DFT results

Within OFR2, Nb3TiSi2Sn2 (space group P-3m1) (P-3m1 order with 20% unlike pairs) is found to have a density of states within about 0.4 eV of the Fermi level of 0.538 states/eV per atom.
monoclinic Y$_{2}$WMoSn$_{2}$C (space group Cm) was studied in LDA (remark: doubtful: it includes the strain energy of another functional's geometry), where its energy of formation equals -0.38 eV per atom.
HgPb3S3Se (space group R3m) was studied in r2SCAN, where its volume equals 25.8 Å³ per atom.
HfZr2N3 (space group P21/m) was studied in PBEsol (remark: without LO-TO splitting), where its top optical phonon equals 526 cm⁻¹.
Within HSE06, PbSnS2 (space group Amm2) (-1% biaxial strain in the (001) plane) (remark: doubtful) is found to have a hole mass (harmonic mean over directions) of 0.207 m_e.
monoclinic BaMnBi$_{2}$O$_{8}$ (space group C2/m) was studied in PBE0, where its largest spin moment on one atom equals 2.920 μB.
Within PBEsol, triclinic CaTi$_{2}$O$_{5}$ (space group P$\bar{1}$) (on the lattice of CaGe2O5) is found to have a mean electron mass of 1.25 electron masses.
Within AK13, rhombohedral CsKInBi (space group R3m) (at 1.5 GPa) is found to have a mean electron mass of 0.55 electron masses.
As measured, LuAgMo2O8 (scheelite-type, I41/a) at ambient pressure has a band gap of 3.08 eV. Within PBEsol, trigonal LuAgMo$_{2}$O$_{8}$ (space group P$\bar{3}$m1) (at 20 GPa) is found to have a theoretical smallest direct gap of 2.369 eV.
hexagonal Ta$_{2}$Cr$_{2}$AlC$_{3}$ (space group P6$_{3}$/mmc) (+1% biaxial strain in the (0001) plane) was studied in PET-OMat-S (machine-learned potential), where its volume equals 11.7 Å³ per atom.
weberite-type La$_{3}$NbO$_{7}$ (space group Pnma) (-2.4% biaxial strain in the (100) plane) was studied in r2SCAN (remark: without LO-TO splitting), where its top optical phonon equals 805 cm⁻¹.
Within PBEsol, PbZn4S2Te3 (space group Cm) is found to have an energy of formation of -0.43 eV per atom.
Within PET-MAD-S 1.6 (machine-learned potential), rhombohedral Mg$_{2}$Zn$_{5}$S$_{4}$Se$_{3}$ (space group R3m) is found to have a lowest optical phonon at the zone centre (negative if imaginary) of 27.81 cm⁻¹.
Within PBEsol, Sn3HgS4 (space group P-43m) (remark: doubtful: the cell is unstable against strain in DFT) is found to have an elastic constant C11 of 40.99 GPa, an elastic constant C12 of 44.22 GPa and an elastic constant C44 of -40.68 GPa.
Within r2SCAN, argyrodite Li$_{6}$PO$_{5}$Br (+0.5% biaxial strain in the (001) plane) is found to have a volume of 10.9 Å³ per atom.
In the lab, MgS (Fm-3m) shows a highest zone-centre phonon of 240 cm⁻¹ (infrared spectroscopy). hexagonal MgS (space group P6$_{3}$mc) (started as P63mc) was studied in PBEsol (remark: doubtful: two programs disagree under PBEsol; without LO-TO splitting), where its top optical phonon equals 394 cm⁻¹.
tetragonal Mn$_{4}$Co$_{5}$ (space group I4/mmm) (+3.6% uniaxial strain along [100], other dimensions held) was studied in HSE06, where its net moment equals 2.65 μB per atom.
Within r2SCAN, rhombohedral Be$_{2}$Zn$_{3}$S$_{5}$ (space group R3m) (at 10 GPa) is found to have a volume of 15.9 Å³ per atom.
Within HSE06+D3(BJ), trigonal HfZr$_{3}$Se$_{6}$Te$_{2}$ (space group P3m1) (at 3 GPa) is found to have a theoretical band gap of 0.00 eV.
Experiment gives SiO2 (amorphous) an electron mass of 0.5 m_e (film, tunnelling effective mass, thermally grown thin oxide, Fowler-Nordheim tunnelling). Within r2SCAN, coesite (SiO$_{2}$) (-1.6% uniaxial strain along [001]) is found to have a mean electron mass of 0.47 electron masses.
Within vdW-DF-cx, monoclinic FeGaO$_{4}$ (space group P2$_{1}$/c) (remark: not the ground state) is found to have a theoretical band gap of 0.00 eV.
PbO2 (space group Fm-3m) (at 3 GPa) was studied in r2SCAN, where its density of states within about 0.2 eV of the Fermi level equals 0.237 states/eV per atom and its mean Fermi velocity equals 2.154 10⁵ m/s.
Within PBEsol, orthorhombic Mn$_{2}$SeTe (space group Pmmn) (+1% biaxial strain in the (001) plane) (remark: not the ground state) is found to have a density of states within about 0.2 eV of the Fermi level of 0.659 states/eV per atom, a spin polarisation near the Fermi level of -29.29 %, a largest spin moment on one atom of 3.860 μB, an energy relative to the unstrained cell of 1.015 meV/atom and a mean in-plane stress, positive in tension of 1.091 GPa.
Within r2SCAN, orthorhombic ZrSc$_{2}$Pt$_{3}$Hg$_{3}$ (space group Amm2) (on the lattice of ZrSc2Pt3Zn3) is found to have a mean distance to the nearest neighbour of 2.674 Å and a mean distance from the Hg site to its 4 nearest neighbours of 2.622 Å.
Within PBEsol, rhombohedral Zn$_{4}$Pb$_{3}$Se$_{3}$Te$_{4}$ (space group R3m) is found to have an energy of formation of -0.32 eV per atom.
BaAgIn6 (space group P4/mmm) was studied in PET-OMAD-S (machine-learned potential), where its volume equals 27.0 Å³ per atom.
orthorhombic GeF$_{4}$ (space group Fdd2) was studied in vdW-DF2, where its theoretical band gap equals 4.73 eV.
ζ-Mn$_{2}$N (space group Pbcn) was studied in HSE03 (remark: doubtful: it relaxed to a cell whose proportions differ from the given one's by over 8%), where its theoretical band gap equals 0.00 eV.
Within r2SCAN, monoclinic Sr$_{4}$Ca$_{2}$SnGeSe$_{8}$ (space group C2/m) is found to have an energy of formation of -1.79 eV per atom.
trigonal Ni$_{4}$Cu$_{5}$Sn$_{3}$ (space group P3m1) (on the lattice of Ni4Cu5Al3) was studied in r2SCAN, where its density of states within about 0.4 eV of the Fermi level equals 0.369 states/eV per atom.
Within PBEsol, Al2PAs (space group R-3m) (remark: doubtful) is found to have a mean electronic relative permittivity of 13.64 and a long-wavelength refractive index (mean over directions) of 3.694.
C₁₂H₁₆Cl₂AgN₄O₈ (space group P1̄) was studied in SCAN+rVV10, where its theoretical band gap equals 0.00 eV.